[PBEsol] monoclinic ordered Hf0.25Ti0.75Si0.5Ge0.5 (space group Pm, monoclinic): volume = 16 Å³ per atom
[PBEsol] TaGe2 (space group Pnma): volume = 17 Å³ per atom [lab value: TaGe2 (P6222): volume = 15.79 Å³/atom (diffraction)]
[BEEF-vdW] AgCu2I4 (space group P-42m), at 1 GPa: volume = 33 Å³ per atom
[r2SCAN] tetragonal SnPt4Sc5 (space group P4/mmm, tetragonal), +2.4% uniaxial strain parallel to [100] (remark: doubtful: the k-mesh, or the interpolation on it, may be too coarse): volume = 19 Å³ per atom
[PET-OMAD-S (machine-learned potential)] trigonal Pb6SSe3Te2 (space group P3m1, trigonal): volume = 30 Å³ per atom
[r²SCAN+rVV10] monoclinic TaSn2VTe7Se (space group Pm, monoclinic), at 8 GPa: volume = 25 Å³ per atom
[r²SCAN+D3(BJ)] monoclinic ReWS2Te2 (space group Cm, monoclinic), at 4 GPa: volume = 20 Å³ per atom
[r2SCAN] tetragonal Ni8MoV (space group P4/m, tetragonal): volume = 11 Å³ per atom
[PBEsol] Eu3Zn6Al3SiGe2 (space group C2): volume = 18 Å³ per atom
[r2SCAN] rhombohedral TiMn2ZnO6 (space group R3, rhombohedral), +1.5% isotropic strain within the (0001) plane: volume = 10 Å³ per atom
[r2SCAN] tetragonal CuPbAsS4 (space group I-4, tetragonal), I-4-type order, 100% pairs of dissimilar atoms: volume = 25 Å³ per atom
[r2SCAN] rhombohedral Sn2Cu2AgNi3 (space group R3m, rhombohedral): volume = 14 Å³ per atom
[MACE-MPA-0 (machine-learned potential)] CdSe (space group Fm-3m), +0.75% uniaxial strain along [001]: volume = 24 Å³ per atom [lab value: unstrained CdSe (P63mc): volume = 28.05 Å³/atom (diffraction)]
[r2SCAN] post-perovskite MgGeO3 (space group Cmcm, orthorhombic), -2% isotropic strain within the (100) plane: volume = 9 Å³ per atom [lab value: unstrained MgGeO3 (C2/c): volume = 10.88 Å³/atom (293 K, diffraction)]
[r2SCAN] rhombohedral RhMgSr2O6 (space group R-3, rhombohedral): volume = 12 Å³ per atom
[HSE06] tetragonal TaCs2OCl5 (space group I4mm, tetragonal): volume = 32 Å³ per atom